First-principles data

formula & space group & case & functional & computed min. direct gap [eV] & expt. \\
\hline
hexagonal LaCl₃ & - & - & PBEsol & 3.968 & band gap = 7.0 eV \\
trigonal ordered W₀.₅Mo₀.₅S₁.₅Te₀.₅ & P3m1 & ε_biax = +3% in the (0001) plane & PBE0@PBE & 2.003 & - \\
rocksalt LiH & - & uniaxially strained by -2% along [111] & LDA & 2.510 & - \\
W4S3Se4Te & P3m1 & at 1.5 GPa & HSE06@PBE & 1.218 & - \\
trigonal ordered Mg₀.₅Zn₀.₅Se & P3m1 & - & HSE06@PBE & 2.642 & - \\
trigonal Se & P3₁21 & - & PBE & 1.045 & smallest direct gap = 1.95 eV (at an unstated temperature) \\
monoclinic SiGe₂N₄ & P2₁/m & - & PBE & 2.722 & - \\
tetragonal TiWO₅ & I4mm & - & HSEsol & 1.961 & - \\
trigonal ordered InP₀.₂₅As₀.₇₅ & P3m1 & - & HSE06 & 0.407 & - \\
monoclinic ordered MoS₀.₇₅SeTe₀.₂₅ & Pm & - & HSE06@PBE & 1.561 & - \\
TaNbN2 & C2 & -2.4% uniaxial strain along [100] & LDA & 0.336 & - \\
GaAl4P5 & Imm2 & on the lattice of GaAl4As5 & PBE & 1.830 & - \\